tetragonal N2OsZr2 (No. 139) by r2SCAN -> volume 13 Å³/atom
monoclinic Li2N5Ti4 (No. 12) by r2SCAN -> volume 10 Å³/atom
monoclinic Ba2BiNdO6 (No. 12) by r2SCAN -> volume 17 Å³/atom
tetragonal Te5Y (No. 129) by r²SCAN+rVV10 -> volume 31 Å³/atom
rhombohedral ClLuO4Sb2 (No. 166) by r2SCAN -> volume 16 Å³/atom
HgZn4Te5 (Imm2) by r²SCAN+rVV10 -> volume 29 Å³/atom
LaAsO4 (I41/a) by r2SCAN -> volume 13 Å³/atom
monoclinic Be2Br3Cl2K (No. 5) by r²SCAN+rVV10 -> volume 25 Å³/atom
tetragonal Au2Ca (No. 139) by PBE -> volume 22 Å³/atom; vs experimental value: Au2Ca (Imma): volume = 21.88 Å³/atom (diffraction)
cubic Bi3SrTe4 (No. 221) by r2SCAN -> volume 35 Å³/atom
orthorhombic ClTeY (No. 59) by r2SCAN -> volume 34 Å³/atom
BaPt3P (P4mm) by r2SCAN -> volume 20 Å³/atom
rhombohedral Co2Ge2Li3 (No. 166) by r2SCAN -> volume 13 Å³/atom
LaRuGe3 (I4mm) by PBEsol -> volume 19 Å³/atom
cubic GaPdSi (No. 216) by LDA -> volume 16 Å³/atom
hexagonal LiSe7SiY3 (No. 173) by r²SCAN+rVV10 -> volume 23 Å³/atom
hexagonal germanium monotelluride (GeTe) (No. 186) by optB86b-vdW -> volume 28 Å³/atom; vs experimental value: GeTe (Fm-3m): volume = 27.16 Å³/atom (diffraction)
trigonal B4BaPt6 (No. 164) by r2SCAN -> volume 16 Å³/atom
tetragonal CsCuIn2S4 (No. 119) by r²SCAN+rVV10 -> volume 25 Å³/atom
tetragonal BaCdSb2 (No. 139) by r2SCAN -> volume 32 Å³/atom
orthorhombic BFSe (No. 38) by r²SCAN+rVV10 -> volume 19 Å³/atom
K3Ir4Sb4 (I-43m) by r2SCAN -> volume 24 Å³/atom
tetragonal AcNbO4 (No. 88) by r²SCAN+rVV10 -> volume 15 Å³/atom
tetragonal CdHgSiTe4 (No. 113) by r²SCAN+rVV10 -> volume 34 Å³/atom
BaIn4 (I4/mmm) by r²SCAN+rVV10 -> volume 30 Å³/atom
hexagonal B4MgTi (No. 191) by r2SCAN -> volume 9 Å³/atom
trigonal Al4Li9Sn5 (No. 164) by r2SCAN -> volume 19 Å³/atom
Zr6N (P-31m) by r2SCAN -> volume 21 Å³/atom
orthorhombic PdRb2Te2 (No. 71) by r²SCAN+rVV10 -> volume 37 Å³/atom
monoclinic palladium dichloride (PdCl2) (No. 12) by r²SCAN+rVV10 -> volume 23 Å³/atom; vs experimental value: PdCl2 (Pnnm): volume = 23.33 Å³/atom (diffraction)
monoclinic KMoNbO6 (No. 9) by r2SCAN -> volume 16 Å³/atom
chalcostibite copper antimony disulfide by r²SCAN+rVV10 -> volume 21 Å³/atom; vs experimental value: volume = 20.70 Å³/atom (diffraction)